Simulation summary

When Be substituting for Zn in kesterite Cu2ZnGeS4 (space group I-4) (1 in 4) is calculated with RS-DDH, the calculated maximum gap around the Fermi energy is 1.734 eV and the calculated gap between the highest occupied and lowest unoccupied levels is 1.734 eV. In experiments on undoped Cu2ZnGeS4 (I-4), the band gap is 2.25 eV (single crystal, spectroscopic ellipsometry at room temperature).
We ran HSE06 on the neutral point defect V(Cu) (site 3 of 3) in monoclinic titanium copper oxide TiCu3O4 (space group P2/m, monoclinic) (32-atom cell) (remark: doubtful: the run may have ended in a false, metastable or unconverged electronic or spin state) and found that its calculated maximum gap around the Fermi energy is 0.639 eV and its calculated gap between the highest occupied and lowest unoccupied levels is 0.000 eV. As measured, undoped TiCu3O4 (phase not stated) has an optical gap of 2.15 eV (powder, Tauc plot with exponent 1/2, UV-Vis DRS Tauc plot).
We ran B3PW91 on cubic calcium magnesium ruthenium hydride CaMgRuH6 (space group F-43m, cubic) and found that its calculated maximum gap around the Fermi energy is 4.457 eV and its calculated gap between the highest occupied and lowest unoccupied levels is 4.457 eV.
When NaSrAs (space group F-43m) is calculated with HSE06, the calculated maximum gap around the Fermi energy is 1.991 eV and the calculated gap between the highest occupied and lowest unoccupied levels is 1.991 eV.
We ran B3LYP on MnGeO3 (space group C2/c) (remark: not the ground state) and found that its calculated maximum gap around the Fermi energy is 2.506 eV, its calculated gap between the highest occupied and lowest unoccupied levels is 2.506 eV and its maximum local spin moment is 4.396 μ_B. As measured, MnGeO3 (C2/c) has an ordered moment of 4.29 μB (for Mn, 4 K, neutron powder diffraction).
When a neutral O vacancy (site 2 of 3) in LiLa2ReO6 (space group P21/c) (40-atom cell) is calculated with HSEsol, the calculated maximum gap around the Fermi energy is 1.091 eV, the calculated gap between the highest occupied and lowest unoccupied levels is 1.091 eV, the net magnetic moment of the simulation cell (spin only) is 10 μ_B and the maximum local spin moment is 1.625 μ_B.
We ran DD-RSH-CAM+SOC on the point defect In(Ga) (site 1 of 2) in rhombohedral gallium aluminum nitride Ga3Al4N7 (space group R-3m, rhombohedral) (16.7% In) and found that its calculated maximum gap around the Fermi energy is 4.563 eV and its calculated gap between the highest occupied and lowest unoccupied levels is 4.563 eV.
When F substituting for O (site 1 of 3) in Mg3MnO4 (space group Pmmm) (1 in 16) is calculated with HSE06, the calculated maximum gap around the Fermi energy is 3.155 eV and the calculated gap between the highest occupied and lowest unoccupied levels is 0.000 eV.
When the neutral point defect V(Y) in monoclinic lithium yttrium bismuth telluride Li2YBiTe4 (space group P2/m, monoclinic) (32-atom cell) is calculated with r2SCAN+D3(BJ) (remark: doubtful: the moment doesn't fit the electron count, so bands are partly filled on this k-mesh), the calculated maximum gap around the Fermi energy is 1.387 eV and the calculated gap between the highest occupied and lowest unoccupied levels is 0.000 eV.
We ran HSE06 on Ni substituting for Sn in 2H-SnS2 (space group P-3m1) (1 in 9) and found that its calculated maximum gap around the Fermi energy is 1.660 eV and its calculated gap between the highest occupied and lowest unoccupied levels is 1.660 eV. Experimentally, undoped SnS2 (P-3m1) has an optical gap of 2.29 eV (300 K, piezoreflectance).
When the point defect Te(S) (2-fold site) in tetragonal indium sulfide In2S3 (space group I41md, tetragonal) (1 in 18) is calculated with PBEsol, the calculated maximum gap around the Fermi energy is 1.472 eV and the calculated gap between the highest occupied and lowest unoccupied levels is 1.472 eV. As measured, undoped In2S3 (I41/amd) has a band gap of 1.96 eV.
When the point defect Cu(Ni) in rhombohedral nickel tin oxide NiSnO3 (space group R3c, rhombohedral) (1 in 8) is calculated with r²SCAN, the calculated maximum gap around the Fermi energy is 0.777 eV and the calculated gap between the highest occupied and lowest unoccupied levels is 0.000 eV.
When the point defect Cl(I) in triclinic HfBr2I2 (space group P-1, triclinic) (1 in 12) is calculated with LDA, the calculated maximum gap around the Fermi energy is 2.149 eV and the calculated gap between the highest occupied and lowest unoccupied levels is 2.149 eV.
We ran DD-RSH-CAM on the point defect Cu(Mg) in wolframite-type MgWO4 (space group P2/c, monoclinic) (1 in 4) (remark: doubtful) and found that its calculated maximum gap around the Fermi energy is 6.093 eV. In experiments on undoped MgWO4 (wolframite, monoclinic, P2/c), the band gap is 4.06 eV.
We ran WC on the point defect C(O) in scheelite-type LuVO4 (1 in 16) and found that its calculated maximum gap around the Fermi energy is 0.437 eV and its calculated gap between the highest occupied and lowest unoccupied levels is 0.437 eV. When undoped LuVO4 (I41/amd) is measured, the band gap is 3.76 eV (optical absorption).
When the point defect Ag(Cd) (site 3 of 4) in trigonal magnesium cadmium zinc telluride MgCd4ZnTe6 (space group P3m1, trigonal) (1 in 12) is calculated with r²SCAN (remark: doubtful: the moment doesn't fit the electron count, so bands are partly filled on this k-mesh), the calculated maximum gap around the Fermi energy is 1.088 eV and the calculated gap between the highest occupied and lowest unoccupied levels is 0.000 eV.
When the neutral point defect V(Se) (site 5 of 7) in rhombohedral Zn8SSe7 (space group R3m, rhombohedral) (48-atom cell) is calculated with HSE06, the calculated maximum gap around the Fermi energy is 2.372 eV and the calculated gap between the highest occupied and lowest unoccupied levels is 2.372 eV.
When the neutral point defect V(Au) in orthorhombic lithium gold nitride Li7AuN2 (space group Cmmm, orthorhombic) (40-atom cell) is calculated with r2SCAN+rVV10 (remark: doubtful: the moment doesn't fit the electron count, so bands are partly filled on this k-mesh), the calculated maximum gap around the Fermi energy is 0.490 eV and the calculated gap between the highest occupied and lowest unoccupied levels is 0.000 eV.
We ran HSE06 on zincblende ZnS (space group F-43m, cubic) and found that its calculated maximum gap around the Fermi energy is 3.397 eV and its calculated gap between the highest occupied and lowest unoccupied levels is 3.397 eV. In the lab, it shows a band gap of 3.68 eV (cubic, 298 K).
When the point defect Y(In) in zincblende InP (1 in 16) is calculated with HSE06, the calculated maximum gap around the Fermi energy is 1.559 eV and the calculated gap between the highest occupied and lowest unoccupied levels is 1.559 eV. As measured, undoped InP (zincblende, F-43m) has a band gap of 1.42 eV (direct).
When triclinic U2SiGeO7N (space group P1, triclinic) (far pair) is calculated with PBEsol, the calculated maximum gap around the Fermi energy is 1.602 eV and the calculated gap between the highest occupied and lowest unoccupied levels is 0.000 eV.
When the point defect Sb(Se) in a sheet of BiSeBr (1 in 12) is calculated with r²SCAN (remark: doubtful: differences from other cells or methods may come from unequal k-meshes, smearings or other settings), the calculated maximum gap around the Fermi energy is 1.596 eV and the calculated gap between the highest occupied and lowest unoccupied levels is 0.000 eV.
We ran HSE06+D3(BJ) on a neutral Se-on-S antisite (next to 1 Hf and 2 Pt) in HfPt3S2Se6 (space group Cm) (24-atom cell) and found that its calculated maximum gap around the Fermi energy is 0.606 eV and its calculated gap between the highest occupied and lowest unoccupied levels is 0.606 eV.
When a neutral Sb-on-P antisite (site 3 of 3) in Al2B2P3Sb (space group R3m) (32-atom cell) is calculated with B1WC, the calculated maximum gap around the Fermi energy is 1.294 eV and the calculated gap between the highest occupied and lowest unoccupied levels is 1.294 eV.